Calculated properties

When AgGaP2Se6 (P-31c) is calculated with HSE06, the calculated E_g (direct) is 1.44 eV. In the lab, AgGaP2Se6 (α, orthorhombic, Pbca) shows a band gap of 2.6 eV.
We ran r²SCAN on AlSmLa (Pnma, no. 62) and found that its enthalpy of formation is -0.29 eV/atom.
We ran r²SCAN on FeSi2 (Cmcm) and found that its bulk modulus B_0 is 194 GPa. Measurements on FeSi2 (Cmce) find a bulk modulus of 243.5 GPa.
We ran r²SCAN on CoPt4SnSe12 (C2/m) and found that its D_calc is 7.80 g/cm³, its E_compound − E_competing phases is 20 meV/atom, its crystal binding energy relative to isolated atoms is 3.81 eV/atom and its electronic DOS g(E_F) is 0.23 per eV per atom.
We ran HSE06 on Hg5O3Br (P-1, no. 2) and found that its calculated E_gap is 1.89 eV.
We ran HSE06 on thallium hafnium bromide (P4/mnc, no. 128) and found that its calculated E_gap is 4.00 eV.
We ran PBEsol on AgRa2O4 (I4/mmm, no. 139) and found that its total magnetic moment per atom is 0.00 μ_B/atom.
We ran r²SCAN on Ni2KP2 (C2/m, no. 12) and found that its volume per atom is 18.9 Å³/atom.
When Fe2Mn3ZnO8 (Imm2, no. 44) is calculated with r2SCAN+U, the D_calc is 5.08 g/cm³ and the E_compound − E_competing phases is 29 meV/atom.
When VThO4F (P21/c, no. 14) is calculated with r²SCAN, the calculated E_gap is 3.67 eV.
When CoMgSe2 (R3m, no. 160) is calculated with HSE06, the calculated E_g (direct) is 3.22 eV.
We ran r²SCAN on BeCuP (P4/nmm, no. 129) (non-spin-polarized) and found that its D_calc is 4.60 g/cm³ and its crystal binding energy relative to isolated atoms is 3.92 eV/atom.
We ran r²SCAN on NiFeKAs2 (P4/nmm, no. 129) and found that its D_calc is 4.82 g/cm³, its crystal binding energy relative to isolated atoms is 3.58 eV/atom and its electronic DOS g(E_F) is 0.46 per eV per atom.
We ran r2SCAN+U on MnCuRbI4 (I-4, no. 82) and found that its total magnetic moment per atom is 0.00 μ_B/atom.
When V2Te2O7F2 (P-1, no. 2) is calculated with r2SCAN+rVV10, the D_calc is 5.10 g/cm³, the E_compound − E_competing phases is 12 meV/atom and the crystal binding energy relative to isolated atoms is 4.89 eV/atom.
We ran r2SCAN+U on FeCuLiF6 (P2, no. 3) and found that its calculated E_g (direct) is 0.96 eV.
When Co2LaB2C (I4/mmm, no. 139) (non-spin-polarized) is calculated with r²SCAN, the calculated E_gap is 0.00 eV.
We ran r²SCAN on Fe2Sc (Imma, no. 74) and found that its largest local moment is 2.66 μ_B, its magnetisation μ_0M is 1.09 T, its abs(P(E_F)) is 23 % and its energy change from FM to the most stable non-FM ordering is 33 meV per magnetic atom. In the lab, Fe2Sc (P63/mmc) shows a net moment of 0.773 μB/atom (at 4 K, from magnetisation isotherms, on a powder).
We ran PBE on Ca4Ba2Br9Cl3 (Pm, no. 6) and found that its total magnetic moment per atom is 0.00 μ_B/atom.
We ran r²SCAN on cubic Laves phase Pt2Yb and found that its enthalpy of formation is -1.12 eV/atom.
When antimony selenoiodide (P3m1, no. 156) is calculated with r2SCAN+rVV10, the volume per atom is 32.8 Å³/atom. In experiments on SbSeI (Pnma), the volume is 31.15 Å³/atom (diffraction).
We ran r²SCAN on In2AuAgHf2 (P-4m2, no. 115) and found that its calculated E_gap is 0.09 eV.
When Fe3CrO6 (R-3) (element: Fe) is calculated with PBEsol+U+V (U and V by linear response), the fundamental gap from Hubbard-corrected PBEsol (PBEsol+U+V) is 2.92 eV.
When bismuth telluride (C2/m, no. 12) is calculated with PBE, the enthalpy of formation is -0.17 eV/atom. Experiment gives Bi2Te3 (R-3m) a formation enthalpy of -18.75 kcal/mol (298 K, thermochemical measurement).
We ran r2SCAN+rVV10 on BiBaTeS2 (Cmce, no. 64) and found that its enthalpy of formation is -1.17 eV/atom.
When Rb5NaSe3 (Amm2) is calculated with DD-RSH-CAM with spin-orbit coupling, the calculated E_gap is 3.68 eV.
When EuNbB4 (P6/mmm) is calculated with r²SCAN, the volume per atom is 10.8 Å³/atom.
When NaF6B (P-1, no. 2) is calculated with r²SCAN, the D_calc is 2.29 g/cm³, the E_compound − E_competing phases is 20 meV/atom and the crystal binding energy relative to isolated atoms is 3.94 eV/atom.
When vanadium dioxide (Imma, no. 74) is calculated with r2SCAN+U, the volume per atom is 23.7 Å³/atom. In experiments on VO2 (P21/c), the volume is 9.84 Å³/atom (diffraction).
When CdCuPS4 (I-4, no. 82) is calculated with r²SCAN, the volume per atom is 21.9 Å³/atom.
We ran r²SCAN on SnIrMgPr (F-43m, no. 216) and found that its D_calc is 9.60 g/cm³ and its E_compound − E_competing phases is 237 meV/atom.
When Re5Os2B4 (R-3m) is calculated with r²SCAN, the D_calc is 17.59 g/cm³, the crystal binding energy relative to isolated atoms is 7.20 eV/atom and the electronic DOS g(E_F) is 0.452 per eV per atom.